Crystal	Space group	System	Method	Result	expt.
barium iridium trioxide (111) surface	C2/c	-	r²SCAN	surface energy σ 0.89 J/m^2	-
BiIn24S48Sc7	R3	-	r2SCANh	enthalpy of formation -1.05 eV atom⁻¹	-
Hf5Sc	P-62m	-	BEEF-vdW	atomic volume 22.6 Å3/atom	-
Li2CuF4	Pc	(021) surface	r²SCAN	surface energy σ 0.51 J/m^2	-
Mg2SSe (112) surface	P-4m2	-	r2SCAN+rVV10	surface energy σ 0.69 J/m^2	-
ZnP2	Imm2	-	r²SCAN	incompressibility 83 GPa	ZnP2 (P43212): bulk modulus 62.91 GPa (listed as experimental)
As3Ge2Pb	C2/m	-	optB86b-vdW	theoretical VBM–CBM gap 0.00 eV	-
Ba2TeBr2	Pnma	-	r²SCAN	r2SCAN-calculated ε_inf 4.04	-